Crystal  Space group  Method  Result  expt.
Ti5Mn7H3  P3  DFT-r2SCAN  calculated band gap 0.00 eV  -
RuSnS  P21/c  r2SCAN+rVV10  energy of formation -0.39 eV/atom  -
BeFeSi  P4/nmm  DFT-r2SCAN  volume 9.9 Å³/atom  -
GdOF  P-62m  DFT-r2SCAN  calculated least direct gap 3.47 eV  -
Pb2BaF6  I4/mmm  PBE0  volume 18.3 Å³/atom  -
(C2H10N2)(Br2)Br2  C2/c  r2SCAN+rVV10  energy of formation -0.38 eV/atom  -
Cs2AgScF6  Fm-3m  DFT-r2SCAN  volume 18.0 Å³/atom  -
HfMgS3  R-3  DFT-HSE06  calculated least direct gap 3.10 eV  -
scheelite-type W2YbNaO8  I-4  DFT-r2SCAN  density 7.77 g/cm³; energy above competing phases -23 meV/atom; cohesive energy 6.11 eV/atom  -
Rh4LuLi3  Cmmm  DFT-r2SCAN  calculated band gap 0.00 eV  -
CrCa2O3  Immm  r2SCAN+U  energy of formation -2.81 eV/atom  -
cubic barium zirconate  Pm-3m  r2SCANh  calculated band gap 4.58 eV  band gap 4.76 eV (cubic perovskite, UV-visible transmittance)
Al4Hf2C5  R-3m  DFT-r2SCAN  calculated band gap 0.00 eV  -
PtTeSe  P21  r2SCAN+D3  volume 25.2 Å³/atom  -
Pt2YCa  P4/mmm  DFT-r2SCAN  density 10.20 g/cm³; energy above competing phases 25 meV/atom; cohesive energy 5.54 eV/atom; states at Fermi level 0.43 per eV per atom  -
cubic double perovskite BYNO  -  DFT-HSE06  calculated band gap 4.50 eV  band gap 3.8 eV (powder, diffuse reflectance)